DFT results

crystal, symmetry, case, observed, method, remark, result
AlNbO4, I-4m2, -2% biaxial strain in the (001) plane, -, PBEsol, -, lowest zone-center optical phonon frequency (negative if imaginary) 161.5 cm^-1
ThCa2S4, Cmmm, uniaxial [001] strain of -3%, -, r2SCAN, without LO-TO splitting, top zone-centre optical mode 290 cm^-1
Pb2C, I-4m2, -, -, MS2, -, volume 24.7 Å³/atom
PdAuCaGe2, I-4m2, -, -, r2SCAN, -, density 8.301 g/cm3; avg. NN distance rNN 2.674 Å; unit cell dimension a 4.381 Å; length of lattice vector c 10.19 Å; average nearest-neighbor distance at the 4-coordinate Pd site 2.555 Å
Al6InP7, R3m, -, -, PBEsol, -, unit cell dimension a 3.908 Å; length of lattice vector c 67.07 Å; density 2.772 g/cm3; avg. NN distance rNN 2.375 Å
BN, Fmm2, 0.5 GPa, "BN (hexagonal, AA' stacking, P63/mmc) at ambient pressure: highest zone-centre phonon = 1366 cm⁻¹ (Raman spectroscopy)", rev-vdW-DF2, without LO-TO splitting, top zone-centre optical mode 1344 cm^-1
Al2ZnTe4, P-42m, -, -, LDA, -, volume 29.1 Å³/atom
MnP-type PtGe, Pnma, (001) in-plane biaxial strain of -3%, "unstrained PtGe (B31, Pnma): band gap = 0 eV (a metal, no gap)", HSE12s, -, theoretical Eg 0.00 eV
GaSc2C, R3m, -, -, r2SCAN+SOC, -, DOS near EF (about ±0.2 eV) 0.464 states/eV per atom; average Fermi velocity 3.409 10⁵ m/s
B2Al2NP3, C2, -, -, r2SCAN, -, volume 13.3 Å³/atom
CdMgSi2P4, I-4, -, -, SCAN, doubtful: it includes the strain energy of another functional's geometry, E_f -0.40 eV atom⁻¹
ordered Cs0.5K0.5Br, R-3m, -, -, HSE12, -, volume 42.8 Å³/atom